ZrSiC2 (P3m1)
functional: HSE06@PBE
theoretical minimum direct band gap: 0.925 eV

wurtz-stannite Cu2CdSiSe4
functional: M05
theoretical minimum direct band gap: 2.594 eV
median of the optical transition energies: 7.013 eV

ordered Cu2Zn0.5Cd0.5GeSSe3 (Cm), at 4.5 GPa
functional: CAM-B3LYP
theoretical minimum direct band gap: 3.917 eV

beta-CuCNS (R3m)
functional: WC
theoretical minimum direct band gap: 2.792 eV
lab value: CuCNS (rhombohedral beta-CuCNS, R3m): smallest direct gap 3.84 eV (film, UV-vis absorption)

InYAl2N4 (P3m1)
functional: GW (G0W0@HSE06)
theoretical minimum direct band gap: 2.687 eV

Sr2SBr2 (R-3m)
functional: GW (G0W0@HSE06)
theoretical minimum direct band gap: 6.238 eV

PbS2 (P63mc)
functional: r2SCAN+rVV10
theoretical minimum direct band gap: 0.544 eV

ethylene glycol (C2H6O2)
functional: HSE06+D3(BJ)
theoretical minimum direct band gap: 7.485 eV
harmonic average of the effective mass of holes over crystal directions: 5.384 m0

ordered AgAl0.5Ga0.5Se2 (I-4)
functional: MS2
theoretical minimum direct band gap: 1.161 eV

Zr3Pt2NiSi3 (Imm2)
functional: HSE06
theoretical minimum direct band gap: 1.411 eV

KTlCl4 (I41/a)
functional: HSE06
theoretical minimum direct band gap: 3.870 eV

Sr2Ca4SeTe5 (C2/m), -1% uniaxial strain along [010]
functional: HSE12s
theoretical minimum direct band gap: 3.040 eV

Sn2Cd3S3Se2 (Imm2)
functional: HSE06
theoretical minimum direct band gap: 1.472 eV

CI3F (Pnma), at 1.5 GPa
functional: r2SCAN0
theoretical minimum direct band gap: 3.599 eV

C7H5P (Pc), +0.5% uniaxial strain along [010]
functional: r2SCAN0
remark: doubtful: the cell may not be fully relaxed
theoretical minimum direct band gap: 5.043 eV

MgSnO2 (Pmmn)
functional: PBEsol
theoretical minimum direct band gap: 1.661 eV

Cd3Zn3SeTe5 (P3m1)
functional: PBE0@PBE
theoretical minimum direct band gap: 1.670 eV

SbO2IF8 (P21/c), at 2 GPa
functional: DD-PBE0
theoretical minimum direct band gap: 7.225 eV

kesterite Cu2ZnSnSe4 (I-4), +4.5% shear strain between [100] and [001]
functional: r2SCAN
remark: doubtful: the gap is so narrow that the bands may be crossed or inverted
theoretical minimum direct band gap: 0.032 eV
lab value: unstrained Cu2ZnSnSe4 (I-4): band gap 0.98 eV (powder, diffuse reflectance)

Rb2KAs (P63/mmc), +1% biaxial strain in the (0001) plane
functional: HSE06
theoretical minimum direct band gap: 0.569 eV
strain energy per atom: 0.686 meV/atom
mean biaxial stress (tension positive): 0.300 GPa

wurtzite beryllium oxide
functional: TPSS
theoretical minimum direct band gap: 7.756 eV
lab value: band gap 10.6 eV

ordered Mg0.8Hg0.2S (R-3m)
functional: B3PW91
theoretical minimum direct band gap: 2.635 eV
median of the optical transition energies: 7.516 eV

YScInN3 (Imm2), +1.5% uniaxial strain along [001], other dimensions held
functional: HSE06
theoretical minimum direct band gap: 2.625 eV

ordered Cd0.5Zn0.5Se0.75Te0.25 (C2), -0.5% biaxial strain in the (001) plane
functional: r2SCAN+D3(BJ)
theoretical minimum direct band gap: 1.271 eV

Pb3CdSnTe5 (R3m)
functional: TPSSh
theoretical minimum direct band gap: 1.024 eV

ZnSe (P42/mnm)
functional: HSE06
theoretical minimum direct band gap: 2.471 eV
harmonic average of the effective mass of holes over crystal directions: 0.373 m0
lab value: ZnSe (F-43m): band gap 2.67 eV (300 K, direct); ZnSe (phase not stated): hole mass 0.6 m_e (300 K, zincblende and wurtzite not distinguished)

CsHgTlCl6 (P312), +2% uniaxial strain along [11-20]
functional: PBEsol
theoretical minimum direct band gap: 2.043 eV

rock-salt thallium(I) chloride (Fm-3m), +1% biaxial strain in the (110) plane
functional: DD-r2SCANH
theoretical minimum direct band gap: 3.674 eV
lab value: unstrained TlCl (Pm-3m): smallest direct gap 3.42 eV

ordered Ge0.2Sn0.8S1.4Se0.6 (P3m1)
functional: HSE06
theoretical minimum direct band gap: 1.312 eV

ordered In0.125Sc0.875N (R-3m)
functional: HSE06
theoretical minimum direct band gap: 2.220 eV

Ag2ZnSiSe2Te2 (C2), -1% uniaxial strain along [100]
functional: WC
theoretical minimum direct band gap: 0.325 eV

YClAt2 (R3m)
functional: TASK
theoretical minimum direct band gap: 3.156 eV